With DFT (PBEsol), we obtain for ZrTi3Si4 in Pmmm (biaxially strained by +0.8% in the (010) plane) a near-Fermi-level density of states (DOS, window half-width ≈ 0.2 eV) of 0.553 states/eV per atom, an E_strain of 1.145 meV/atom and an average in-plane normal stress (+ tensile, − compressive) of 1.645 GPa.

With PBE+D3(BJ), we obtain for In2Se in I4/mmm (same cell size and shape as Ag2Se) (remark: doubtful) a near-Fermi-level density of states (DOS, window half-width ≈ 0.2 eV) of 0.373 states/eV per atom and an avg. Fermi velocity v_F of 6.284 10⁵ m/s.

With DFT (PBEsol), we obtain for In2Cu in P-3m1 a near-Fermi-level density of states (DOS, window half-width ≈ 0.2 eV) of 0.331 states/eV per atom and an avg. Fermi velocity v_F of 11.16 10⁵ m/s.

Calculations on a 2D form of ReMoSe4 (uniaxially strained in-plane by +1.6%, normal to a shortest lattice vector, remaining dimensions unchanged) with DFT (PBEsol) yield a near-Fermi-level density of states (DOS, window half-width ≈ 0.2 eV) of 0.490 states/eV per atom.

Calculations on Pd3CoSiGe3 in Pm with revTPSS yield a near-Fermi-level density of states (DOS, window half-width ≈ 0.2 eV) of 0.285 states/eV per atom.

Calculations on L12 PdCu3 in Pm-3m with WC yield a near-Fermi-level density of states (DOS, window half-width ≈ 0.2 eV) of 0.377 states/eV per atom and an avg. Fermi velocity v_F of 6.248 10⁵ m/s.

Measurements on Ta (Im-3m) find a shear modulus of 69.04 GPa (averaged experimental value referred to 0 K), a Young's modulus of 180 GPa (grade Ta-GS), a C11 of 266 GPa (single crystal, 298 K, ultrasonic pulse superposition) and a C12 of 154.5 GPa (bcc, 298 K). With AM05, we obtain for α-Ta a near-Fermi-level density of states (DOS, window half-width ≈ 0.2 eV) of 1.284 states/eV per atom, an avg. Fermi velocity v_F of 6.219 10⁵ m/s, a modulus of rigidity (Hill average) of 70.85 GPa, an E_Hill of 191.2 GPa, an elastic stiffness constant C11 of 294.9 GPa and an elastic stiffness constant C12 of 170.4 GPa.

Calculations on Ni3Pd in P4/mmm with DFT (PBEsol) yield a near-Fermi-level density of states (DOS, window half-width ≈ 0.2 eV) of 1.574 states/eV per atom, an avg. Fermi velocity v_F of 2.427 10⁵ m/s, a DOS spin polarization near E_F of -75.11 %, a highest spin magnetic moment among all atomic sites of 0.754 μ_B, a Drude ħω_p (rms average over x, y and z) of 6.328 eV and a bare in-plane plasma frequency ω_p,ab of 6.545 eV.

Calculations on Heusler AlAu2Mn with PBE+SOC yield a near-Fermi-level density of states (DOS, window half-width ≈ 0.2 eV) of 0.389 states/eV per atom, an avg. Fermi velocity v_F of 7.214 10⁵ m/s and a highest spin magnetic moment among all atomic sites of 3.723 μ_B.

Calculations on SnTe in R-3m (same cell size and shape as GeTe) with DFT (PBEsol) (remark: doubtful) yield a near-Fermi-level density of states (DOS, window half-width ≈ 0.2 eV) of 0.117 states/eV per atom.

With WC, we obtain for AgCuAu in I4mm (at 16 GPa) a near-Fermi-level density of states (DOS, window half-width ≈ 0.2 eV) of 0.284 states/eV per atom and an avg. Fermi velocity v_F of 10.69 10⁵ m/s.

With DFT (LDA), we obtain for Si4CSn3 in Pm (uniaxially strained by +3% along [010]) a near-Fermi-level density of states (DOS, window half-width ≈ 0.2 eV) of 0.119 states/eV per atom, an E_strain of 4.489 meV/atom and a tension-positive uniaxial stress of 2.293 GPa.